First-principles data

Q: What does MACE-MPA-0 (machine-learned potential) give for Co6NiSn2Ta2 in P3m1?
A: The softest optical mode frequency at q = 0 (negative if unstable) is 50.33 1/cm.

Q: What does MACE-MPA-0 (machine-learned potential) give for O6UZr2 in C2/m?
A: The atomic volume is 14.7 Å³/atom.

Q: What does rev-vdW-DF2 give for Cu3Ga2Ti5 in P3m1?
A: The near-Fermi-level density of states (DOS, window half-width ≈ 0.2 eV) is 0.816 states/eV per atom, the spin polarization around the Fermi energy is -1.67 % and the maximum local spin moment is 0.207 μB.

Q: What does WC give for L12 Fe3Ga (uniaxially strained by +1.5% along [111], zero transverse strain)?
A: The near-Fermi-level density of states (DOS, window half-width ≈ 0.2 eV) is 0.474 states/eV per atom, the mean carrier speed at the Fermi energy is 2.797 10⁵ m/s, the spin polarization around the Fermi energy is -33.16 % and the maximum local spin moment is 2.353 μB.
In the lab, unstrained Fe3Ga (Fm-3m) shows an ordered moment of 2.5 μB (for Fe).